First-principles data

According to LAK, monoclinic Pb3Ti2SnO9 (Pm) has a cell volume per atom of 13 Å³ per atom. At the DFT-PBEsol level, orthorhombic hafnium germanate (Pmn2_1) (-0.8% (001) biaxial strain) shows a cell volume per atom of 18 Å³ per atom. In experiments on unstrained HfGeO4 (I41/a), the volume is 10.34 Å³/atom (diffraction). At the PBE+D3 level, Sn2GeSi (P-4m2) (-1% biaxial strain in the (001) plane) shows a cell volume per atom of 28 Å³ per atom. According to rSCAN, hexagonal YGa2 (P6/mmm) has a cell volume per atom of 21 Å³ per atom. When YGa2 (P6/mmm) is measured, the volume is 21.10 Å³/atom (diffraction). At the DFT-PBE level, tetragonal titanium digermanide (I4/mmm) shows a cell volume per atom of 16 Å³ per atom. When TiGe2 (Fddd) is measured, the volume is 15.97 Å³/atom (diffraction). According to SevenNet-0 (machine-learned potential), trigonal HfTaV4N6 (P3m1) (-1.6% (10-10) biaxial strain) has a cell volume per atom of 10 Å³ per atom. According to SevenNet-l3i5 (machine-learned potential), cubic Fe7Co (Im-3m) (+1% (001) biaxial strain) has a cell volume per atom of 12 Å³ per atom. At the PBE+U level, monoclinic Cs6Mn2O7 (P2_1/c) shows a cell volume per atom of 25 Å³ per atom. At the DFT (LDA) level, orthorhombic IrHf2NbO8 (Cmm2) (ε_[100] = +2.4%, uniaxial) shows a cell volume per atom of 12 Å³ per atom. At the DFT (LDA) level, cubic CsRbPtCl6 (F-43m) (under 1.5 GPa) shows a cell volume per atom of 24 Å³ per atom. According to DFT-PBEsol, beta-quartz germanium oxide has a cell volume per atom of 16 Å³ per atom. When GeO2 (P42/mnm) is measured, the volume is 9.26 Å³/atom (diffraction). At the rigid-ion Morse (force field) level, orthorhombic ordered Sn0.25Ge0.75O2 (Pmmm) (+3% (001) biaxial strain) shows a cell volume per atom of 11 Å³ per atom. According to MACE-MPA-0 (machine-learned potential), monoclinic scandium orthoniobate (P2_1) has a cell volume per atom of 11 Å³ per atom. According to DFT-PBEsol, tetragonal Ce2RuInO6 (P4/mmm) (remark: doubtful) has a cell volume per atom of 13 Å³ per atom. According to PET-OMAD-S (machine-learned potential), monoclinic ordered Sb2Te1.5Se1.5 (Cm) (-0.75% (001) biaxial strain) has a cell volume per atom of 29 Å³ per atom. According to Buckingham (force field), trigonal titania (P3_221) (+1.6% (0001) biaxial strain) has a cell volume per atom of 22 Å³ per atom. Experiment gives unstrained TiO2 (P42/mnm) a volume of 10.38 Å³/atom (diffraction).